Simulation summary

Formula  Space group  Case  Theory  Calculated energy gap [eV]  lab value
Mg$_{2}$PdAl intermetallic  P4/mmm  -3.6% [100] uniaxial strain, lateral dimensions fixed  r2SCAN  0.00  -
strontium iron tantalum oxide (Sr$_{2}$FeTaO$_{6}$)  P4/mmm  +3% isotropic strain within the (001) plane  r²SCAN+SOC  0.00  Sr2FeTaO6 (alloy, Pnma): band gap 2.08 eV (nanostructure, diffuse reflectance)